First-principles data

SevenNet-0 (machine-learned potential) run on MgK₂H₄ (space group I4/mmm), +2.4% isotropic strain within the (001) plane finished: energy relative to the unstrained structure = 3.225 meV atom⁻¹, average in-plane stress (σxx + σyy)/2 (tensile > 0) = 1.272 GPa
GGA-PBEsol run on AlGaSc₃N₅ (space group I4mm), +0.75% isotropic strain within the (001) plane finished: energy relative to the unstrained structure = 1.379 meV atom⁻¹, average in-plane stress (σxx + σyy)/2 (tensile > 0) = 2.979 GPa
HSE06@PBE run on TaYBr₂Cl₆ (space group P1), +1% [001] uniaxial strain, lateral dimensions fixed finished: theoretical bandgap = 3.0 eV
PET-MAD-S 1.6 (machine-learned potential) run on Al3P2As (space group Cm) finished: V/N = 21 Å³/atom
GGA-PBEsol run on Ta3SbS10 (space group P4mm) finished: ΔHf = -0.3 eV/atom
GGA-PBE run on PbGe2SiO8 (space group C2), on the lattice of SnGe2SiO8 finished: electron effective mass = 0.70 m0
DFT-LDA run on ε-InSe (remark: doubtful: the gap is so narrow that the bands may be crossed or inverted) finished: theoretical bandgap = 0.1 eV; vs measured: band gap = 1.31 eV (4 K, near-band-edge photoluminescence peak)
BLYP run on La2ScAlO6 (space group R-3), +0.8% biaxial strain in the (0001) plane finished: electron effective mass = 2.87 m0
GGA-PBE run on AlSb (space group Immm) finished: V/N = 23 Å³/atom; vs measured: AlSb (F-43m): volume = 28.86 Å³/atom (diffraction)
HSE06@PBE run on SnHfPb₂O₆ (space group Pmm2), +1.2% isotropic strain within the (001) plane finished: theoretical bandgap = 3.5 eV
GGA-PBE run on Y₂TiGe₂ (space group P4/mbm) finished: net magnetic moment μ = 0.3 μB/atom
rSCAN run on CuAu-I-type Ga₂SbAs, [110], [001] shear strain component = +3.38% finished: theoretical bandgap = 0.0 eV; vs measured: unstrained GaAs0.5Sb0.5 (alloy, F-43m): band gap = 0.81 eV
GGA-PBE run on ZrAl₂PbO₆ (space group P4/mmm) finished: ΔHf = -2.5 eV/atom
MACE-MPA-0 (machine-learned potential) run on theta-TaN, +2.4% biaxial strain in (0001), no Poisson relaxation (remark: without LO-TO splitting) finished: highest phonon wavenumber at q = 0 (without LO–TO splitting) = 388 cm^-1
GGA-PBEsol run on Fe2P-type Pd₂Si, at 7.5 gigapascals finished: lowest optical phonon frequency at Γ (imaginary shown as negative) = 59.86 cm^-1
GGA-PBE run on Ni₂CoFe (space group Cmmm) finished: V/N = 11 Å³/atom
GGA-PBE run on Zr₃HfSe₈ (space group C2/m) finished: V/N = 26 Å³/atom
GGA-PBEsol run on TiVC₂ (space group P4/mmm) finished: ΔHf = -0.8 eV/atom
GFN1-xTB (tight binding) run on MoWS₂Se₂ (space group P3m1), -2.4% isotropic strain within the (0001) plane (remark: doubtful: it relaxed to a cell whose proportions differ from the given one's by over 8%) finished: theoretical minimum direct energy gap = 0.022 eV; vs measured: MoWS2Se2 (alloy, P63/mmc): optical gap = 1.74 eV (nanostructure, UV-Vis absorbance)
GGA-PBE run on cubic perovskite PbRbI₃ finished: K0 = 15 GPa
GW (G0W0 from PBE) run on HfO₂ (space group Pca2₁) finished: theoretical minimum direct energy gap = 6.298 eV; vs measured: HfO2 (monoclinic, P21/c): smallest direct gap = 5.61 eV (powder, 300 K, diffuse reflectance)
GGA-PBE run on MoCr₄Ge₃ (space group I4/mcm) finished: net magnetic moment μ = 0.0 μB/atom
SevenNet-l3i5 (machine-learned potential) run on ZnCuO₂ (space group P4̄m2) (remark: without LO-TO splitting) finished: highest phonon wavenumber at q = 0 (without LO–TO splitting) = 490 cm^-1
CHGNet 0.3.0+D3(BJ) (machine-learned potential) run on FeSi-type RuSi (space group P2₁3), -0.75% strain applied along the [001] axis finished: V/N = 13 Å³/atom
WC run on CdSeMoO₆, nanosheet, isotropic in-plane strain of -1.5% finished: electron effective mass = 1.60 m0
GGA-PBEsol run on NiCo₂Mo₂Si₄ (space group P3m1), +1.5% isotropic strain within the (0001) plane finished: V/N = 14 Å³/atom
GFN1-xTB (tight binding) run on In₂PAs (space group Pmn2₁) finished: lowest optical phonon frequency at Γ (imaginary shown as negative) = 23.29 cm^-1
r2SCAN+rVV10 run on Cr₂OTeCl₂ (space group Pmm2) finished: net magnetic moment μ = 1.1 μB/atom
DFT-LDA run on Zr₅Hf₃N₈ (space group P3m1) finished: theoretical bandgap = 0.0 eV
r2SCAN+rVV10 run on AlCuAg₂ (space group I4̄m2) finished: N(E) within ~0.2 eV of EF = 0.299 states/eV per atom, mean Fermi velocity ⟨vF⟩ = 10.87 10⁵ m/s
SCC-DFTB (tight binding) run on Si (space group Ia-3) finished: shear modulus (VRH average) = 55.54 GPa, Hill-averaged Young's modulus = 140.7 GPa, elastic constant C11 = 190.6 GPa, elastic constant C12 = 55.58 GPa, elastic constant C44 = 48.73 GPa, νH = 0.267; vs measured: Si (Fd-3m): shear modulus = 66.7 GPa (298 K, Voigt-Reuss-Hill average); Si (phase not stated): Young's modulus = 166.3 GPa (297 K, constituent phase in melt-infiltrated SiC/SiC composite), Poisson's ratio = 0.22 (single crystal, listed for {111} silicon)
GGA-PBEsol run on PbZnS2 (space group R-3m) finished: elastic constant C44 = 31.43 GPa, νH = 0.359, longitudinal sound velocity vl (polycrystalline) = 3.967 km s⁻¹, isotropic aggregate VS = 1.859 km s⁻¹, elastic Debye temperature θD = 228.2 K